AgCrSbS4 in Imma by r2SCAN => theoretical density 4.65 g/cm^3, energy relative to competing phases -6 meV atom⁻¹, crystal binding energy relative to isolated atoms 3.50 eV atom⁻¹, DOS(EF) 0.11 per eV per atom
monoclinic NiFeO5P in No. 15 by r2SCAN => theoretical density 4.33 g/cm^3, energy relative to competing phases 14 meV atom⁻¹, crystal binding energy relative to isolated atoms 5.28 eV atom⁻¹
KAgHg(CN)3 in C2/m by r2SCAN+rVV10 => volume 18.6 Å3/atom
K2AgF4 in P21/c by r2SCAN => theoretical band gap Eg 0.71 eV
cubic HfFr2I6 in No. 225 by r2SCAN+rVV10 => formation enthalpy -1.44 eV atom⁻¹
tetragonal BiYLa in No. 139 by r2SCAN => bulk modulus B0 52 GPa
monoclinic Bi2RbF7 in No. 12 by an optimally tuned hybrid with spin-orbit coupling => theoretical band gap Eg 6.58 eV
tetragonal Bi2Ca4Sb in No. 140 by PBE => formation enthalpy -0.82 eV atom⁻¹
hexagonal gallium(III) phosphide in No. 181 by HSE06 => theoretical band gap Eg 0.95 eV; vs experiment: GaP (F-43m): band gap = 2.24 eV (p-type)
cubic RhRuTi2 in No. 225 by r2SCAN => net spin moment 0.00 Bohr magnetons per atom
hexagonal dilithium peroxide by PBE => formation enthalpy -1.41 eV atom⁻¹; vs experiment: formation enthalpy = -151.2 kcal/mol (298 K)
orthorhombic VLaSr2O6 in No. 36, spin polarisation off by r2SCAN => theoretical density 4.67 g/cm^3, crystal binding energy relative to isolated atoms 6.17 eV atom⁻¹
orthorhombic Co4Mg3Ge4 in No. 71 by r2SCAN => net spin moment 0.00 Bohr magnetons per atom
rhombohedral BiNaSe2 in No. 166 by G0W0 from r2SCAN (with r2SCAN's spin-orbit coupling added) => theoretical min. direct gap (G0W0, incl. SOC) 1.40 eV, theoretical energy difference between the lowest direct and fundamental quasiparticle gaps (G₀W₀ including spin–orbit coupling) 0.11 eV
TlSnI3 in Cmcm by r2SCAN => theoretical density 5.71 g/cm^3, energy relative to competing phases -4 meV atom⁻¹, crystal binding energy relative to isolated atoms 2.45 eV atom⁻¹
monoclinic Sn4AuRb5 in No. 9 by HSE06 => theoretical band gap Eg 1.32 eV
PdSb2 in Pa-3 by r2SCAN => theoretical density 8.37 g/cm^3, energy relative to competing phases -41 meV atom⁻¹, crystal binding energy relative to isolated atoms 3.41 eV atom⁻¹, DOS(EF) 0.29 per eV per atom; vs experiment: density = 8.625 g/cm³ (pyrite, 298 K)
trigonal PdAg2Br6 in No. 162 by HSEsol => volume 24.8 Å3/atom
tetragonal AgCsCl2 in No. 119 by r2SCAN => volume 30.8 Å3/atom; vs experiment: AgCsCl2 (Cmcm): volume = 29.84 Å³/atom (diffraction)
Ti3Pt in Pm-3n by PBE => shear elastic modulus 57 GPa, E-modulus 153 GPa
orthorhombic KOH·3H2O in No. 35 by r2SCAN+rVV10 => theoretical density 1.97 g/cm^3, energy relative to competing phases 38 meV atom⁻¹, crystal binding energy relative to isolated atoms 3.56 eV atom⁻¹
orthorhombic AlSeI in No. 31 by HSE06 => theoretical smallest direct gap 2.72 eV
monoclinic MgK2SiS4 in No. 4 by HSE06 => theoretical smallest direct gap 4.73 eV
orthorhombic CrTi2C3 in No. 71 by r2SCAN => volume 9.7 Å3/atom
KNO2 in Cm by r2SCANh => theoretical smallest direct gap 4.09 eV, theoretical density 1.96 g/cm^3, energy relative to competing phases 22 meV atom⁻¹; vs experiment: density = 1.915 g/cm³ (monoclinic)
t-elemental selenium by PBE => formation enthalpy 0.00 eV atom⁻¹; vs experiment: Se (amorphous, vitreous): formation enthalpy = 5 kJ/mol (298 K)
LaAgTi2O6 in P4/mmm by HSE06 => theoretical band gap Eg 3.38 eV
Y2CrVO6 in P21/c by PBE => volume 11.2 Å3/atom
marcasite-type RuTe2 in Pnnm by HSE06 => theoretical smallest direct gap 1.71 eV
LaSc2S4 in Cmcm by r2SCAN+rVV10 => net spin moment 0.00 Bohr magnetons per atom
cubic HfOSe in No. 198 by PBE => theoretical density 9.12 g/cm^3, energy relative to competing phases 66 meV atom⁻¹, crystal binding energy relative to isolated atoms 6.39 eV atom⁻¹
BaPd3As2Te2 in R-3m by r2SCAN+rVV10 => net spin moment 0.00 Bohr magnetons per atom